Computed values

- KMgZnBO3Br2 (space group R3): SevenNet-0 (machine-learned potential) volume 23.6 Å³/atom
- InGa2AlP4 (space group Pmm2): SCAN volume 21.5 Å³/atom
- BaSrMo2O8 (space group Pm): HSE06 volume 16.7 Å³/atom
- MgBiO3 (space group R-3), -2% (10-10) biaxial strain: PBEsol volume 13.2 Å³/atom
- TaPt2 (space group Cmcm): PBEsol volume 15.9 Å³/atom; vs observed: volume 15.90 Å³/atom (diffraction)
- PbCd2STe2 (space group P3m1): PBEsol+SOC volume 32.5 Å³/atom
- HfPtCu4 (space group F-43m): SCAN volume 13.0 Å³/atom
- In5N2PSbAs (space group Cm): r2SCAN volume 22.9 Å³/atom
- ordered Ge0.5Si3.5C (space group R3m), at 4 GPa: GFN1-xTB (tight binding) volume 17.3 Å³/atom
- Ag4AuSn (space group C2): PET-OMat-S (machine-learned potential) volume 18.7 Å³/atom
- PbGe3 (space group P-4m2): PBEsol volume 27.0 Å³/atom
- SnBrI3 (space group P21), at 2 GPa: LDA volume 35.2 Å³/atom
- CoSb2-type iridium pernitride: LDA volume 8.9 Å³/atom
- Ir3Rh (space group P4/mmm): HSE06 volume 13.9 Å³/atom
- Cd5OTe4 (space group I-4m2): r²SCAN+D3(BJ) volume 29.5 Å³/atom
- BiTlSe3 (space group R3m): r²SCAN+rVV10 volume 27.8 Å³/atom
- PdAu2Zn2 (space group R-3m): r²SCAN+D3(BJ) volume 15.2 Å³/atom
- IrNiCu (space group I4mm), at 10 GPa: r2SCAN volume 11.7 Å³/atom
- Sc3GaN4 (space group Cmmm), -1.5% biaxial strain in the (010) plane: PET-OMAD-S (machine-learned potential) volume 10.6 Å³/atom
- ordered Zr0.5Ti0.5Zn2 (space group F-43m), +0.75% (001) biaxial strain: PET-OMat-S (machine-learned potential) volume 16.2 Å³/atom
- KAlC2O6 (space group R-3): PBEsol volume 11.4 Å³/atom
- B2PAs (space group P-4m2), at 8 GPa: GFN1-xTB (tight binding) volume 12.0 Å³/atom
- TiPd (space group P4/nmm): MS-B86bl volume 15.8 Å³/atom; vs observed: TiPd (Pm-3m): volume 16.08 Å³/atom (diffraction)
- Ga5Al3TeSe7 (space group P3m1), -1.5% (0001) biaxial strain: PET-OMat-S+D3(BJ) (machine-learned potential) volume 24.6 Å³/atom
- Ta4W3Al (space group Pmmm): SOGGA volume 16.5 Å³/atom
- ordered Sn0.25Si0.75 (space group Cm), +1.5% (001) biaxial strain: SevenNet-0 (machine-learned potential) volume 23.8 Å³/atom
- La3GaO (space group P4/mmm): vdW-DF-cx volume 23.9 Å³/atom
- AuIn (space group P63/mmc): LAK volume 24.7 Å³/atom
- CsRb2LaI6 (space group R3): PBEsol volume 54.1 Å³/atom
- MgZrNi2 (space group P4/mmm): HSE06 volume 15.6 Å³/atom
- AgAl7 (space group P2/m): SCAN volume 16.1 Å³/atom
- Bi3AlO (space group Pm-3m): HSE06 volume 23.6 Å³/atom